ordered CdS0.5Se0.25Te0.25 (space group Cm, #8) by optB88-vdW → computed smallest direct gap 0.256 eV
3R-WSe2, -0.5% biaxial strain in the (0001) plane by HSE06+D3(BJ) → computed smallest direct gap 2.347 eV, energy relative to the unstrained cell 0.871 meV/atom, mean in-plane stress, positive in tension -1.395 GPa [experiment: unstrained WSe2 (P63/mmc): smallest direct gap 1.62 eV (spectroscopic ellipsometry)]